Computed values

Formula & Symmetry & Case & lab value & Method & Remark & Result \\
\hline
Ti3Mo3C4N2 & P4mm & - & - & HISS & - & cell volume per atom 10 Å³/atom \\
ScCoIr$_2$B$_2$ & Cccm & +2% biaxial strain in the (010) plane & - & PET-OMat-S (machine-learned potential) & - & strain energy per atom 11.91 meV atom⁻¹; mean in-plane stress σ$_∥$ (positive = tensile) 7.598 GPa \\
Cd2Be2SSe3 & Amm2 & - & - & GGA-PBEsol & without LO-TO splitting & highest Γ-point phonon frequency 503 cm^-1 \\
NaGeP & P3m1 & - & - & GGA-PBEsol & doubtful: two programs disagree under PBEsol & wavenumber of the lowest-lying optical phonon at the Brillouin zone centre (negative if imaginary) 115.1 cm^-1 \\
YPtPdIn & F$\bar{4}$3m & - & - & PBEsol+DMFT & - & largest screened d-shell local moment in the paramagnetic phase 0.007 Bohr magnetons; max. instantaneous d moment 0.698 Bohr magnetons; QP mass enhancement 1.005 \\
Sr3MgO4 & Cmmm & - & - & LDA & doubtful: it includes the strain energy of another functional's geometry & enthalpy of formation -2.9 eV per atom \\
β-indium monoselenide & - & +2% uniaxial strain along [1-100] & unstrained InSe (P63/mmc): band gap = 1.34 eV (12 K, photoluminescence) & mBEEF & - & theoretical E$_g$ (direct) 0.863 eV \\
PdSn$_2$ & Fm$\bar{3}$m & - & PdSn2 (I41/acd): volume = 21.37 Å³/atom (diffraction) & r²SCAN & - & cell volume per atom 23 Å³/atom \\
WPt$_2$ & Immm & -2.25% uniaxial strain along [100], other dimensions held & - & HSE06 & - & theoretical E$_g$ 0.0 eV \\
γ-titanium aluminide & - & - & - & PBEsol+DMFT & - & largest screened d-shell local moment in the paramagnetic phase 0.319 Bohr magnetons; max. instantaneous d moment 1.660 Bohr magnetons; QP mass enhancement 1.309 \\
Ti$_3$VAl$_2$C$_2$ & P3m1 & - & - & optB88-vdW & - & theoretical E$_g$ 0.0 eV \\
ordered TaVW$_{0.5}$Mo$_{0.5}$ & P4mm & - & - & LDA & - & enthalpy of formation -0.1 eV per atom \\